r²SCAN+D3 run on tetragonal BaO2 finished: mean atomic volume = 16.4 Å³ per atom [experiment: volume = 16.33 Å³/atom (diffraction)]
r²SCAN-L run on AgBiP2S6 (P-1) finished: mean atomic volume = 23.0 Å³ per atom [experiment: volume = 21.67 Å³/atom (293 K, diffraction)]
PBEsol run on Cr5Ge3 (I4/mcm) finished: mean atomic volume = 12.3 Å³ per atom
r²SCAN+D3 run on lacunar spinel GaNb4S8 finished: mean atomic volume = 19.1 Å³ per atom [experiment: volume = 19.14 Å³/atom (293 K, diffraction)]
RPBE run on A15 V3Ga (Pm-3n) finished: mean atomic volume = 14.0 Å³ per atom
r²SCAN0 run on BeBr2 (Ibam) finished: mean atomic volume = 29.1 Å³ per atom [experiment: volume = 26.77 Å³/atom (diffraction)]
vdW-DF-cx run on CrB-type NiB finished: mean atomic volume = 8.0 Å³ per atom [experiment: volume = 8.02 Å³/atom (diffraction)]
r²SCAN-L run on B2 RuGa (Pm-3m) finished: mean atomic volume = 13.7 Å³ per atom [experiment: volume = 13.64 Å³/atom (diffraction)]
B3LYP run on BaHo2ZnO5 (Pnma) finished: mean atomic volume = 14.1 Å³ per atom [experiment: volume = 13.87 Å³/atom (diffraction)]
vdW-DF2 run on alpha-Li3N finished: mean atomic volume = 11.2 Å³ per atom [experiment: volume = 11.36 Å³/atom (diffraction)]
MS2 run on InPS4 (I-4) finished: mean atomic volume = 25.1 Å³ per atom [experiment: volume = 23.87 Å³/atom (diffraction)]
r²SCAN+D4 run on chalcopyrite CuAlS2 (I-42d) finished: mean atomic volume = 18.1 Å³ per atom [experiment: volume = 18.38 Å³/atom (diffraction)]
vdW-DF-cx run on Cs2AgVS4 (Fddd) finished: mean atomic volume = 29.8 Å³ per atom [experiment: volume = 30.87 Å³/atom (diffraction)]
revPBE run on LaNi12B6 (Cmc21) finished: mean atomic volume = 10.6 Å³ per atom [experiment: volume = 10.37 Å³/atom (diffraction)]
BEEF-vdW run on BSb (F-43m) finished: mean atomic volume = 18.6 Å³ per atom
AM05 run on L21 Ni2NbAl finished: mean atomic volume = 13.0 Å³ per atom
PBE run on rhombohedral SbI3 finished: mean atomic volume = 49.3 Å³ per atom [experiment: volume = 42.20 Å³/atom (diffraction)]
LDA run on tetragonal CsAuI3 perovskite finished: mean atomic volume = 37.1 Å³ per atom [experiment: volume = 41.49 Å³/atom (297 K, diffraction)]
PET-OMat (a learned potential that was trained on PBE), at its own relaxed structure and not DFT's run on A15 V3Si (Pm-3n) finished: mean atomic volume = 13.0 Å³ per atom [experiment: volume = 13.03 Å³/atom (diffraction)]
PBEsol run on brannerite-type MgV2O6 (C2/m) finished: mean atomic volume = 11.0 Å³ per atom [experiment: volume = 11.28 Å³/atom (diffraction)]
PBE run on tetragonal CsPb2Br5 finished: mean atomic volume = 37.2 Å³ per atom
r²SCAN run on Hf2SnC MAX phase (P63/mmc) finished: mean atomic volume = 17.3 Å³ per atom
B3LYP run on AlBr3 (P2_1/c) (remark: it relaxed far from the starting structure) finished: mean atomic volume = 119.3 Å³ per atom [experiment: volume = 33.86 Å³/atom (diffraction)]
r²SCAN+D3 run on rocksalt ZrN finished: mean atomic volume = 11.9 Å³ per atom [experiment: volume = 11.99 Å³/atom (diffraction)]
vdW-DF3-opt2 run on tetragonal TlS (I4/mcm) finished: mean atomic volume = 26.0 Å³ per atom [experiment: volume = 25.76 Å³/atom (diffraction)]
BLYP run on Ti3GeC2 MAX phase finished: mean atomic volume = 12.9 Å³ per atom
revPBE+D3 run on C15 ScAl2 (Fd-3m) finished: mean atomic volume = 17.2 Å³ per atom
RPBE run on Sr3Cu2Sc2O5S2 (I4/mmm) finished: mean atomic volume = 16.2 Å³ per atom [experiment: volume = 15.42 Å³/atom (diffraction)]
PBE run on GdPd (Cmcm) finished: mean atomic volume = 23.4 Å³ per atom [experiment: volume = 22.41 Å³/atom (diffraction)]
HSE06 run on hcp Os finished: mean atomic volume = 13.8 Å³ per atom [experiment: volume = 13.98 Å³/atom (diffraction)]
B3LYP run on Ag3PO4 (P-43n) finished: mean atomic volume = 14.5 Å³ per atom [experiment: volume = 13.68 Å³/atom (diffraction)]
r²SCANh run on PbVO3Cl (Pnma) finished: mean atomic volume = 16.1 Å³ per atom